First-principles data

formula	space group	case	theory	volume [Å³/atom]	experiment
CdBi2S4	R-3m	-1.5% uniaxial strain along [1-100]	rev-vdW-DF2	24.3	-
InSb3Se2Te4	#44	-	PBEsol	28.4	-
Pd5Li2Sb	#139	-	r2SCAN	14.6	-
delafossite LaCuO2	#166	+0.8% biaxial strain in the (10-10) plane	PBEsol	17.8	unstrained LaCuO2 (R-3m): volume = 18.10 Å³/atom (diffraction)
Mo4W5	C2/m	-1% biaxial strain in the (001) plane	EAM (force field)	15.7	-
UNi5	F-43m	+3% biaxial strain in the (001) plane	MACE-MPA-0 (machine-learned potential)	13.4	-
HfTiRhAu3	#99	-	PBEsol	16.8	-
In2GaAl2N5	I-4m2	-	PET-OMAD-S (machine-learned potential)	12.5	-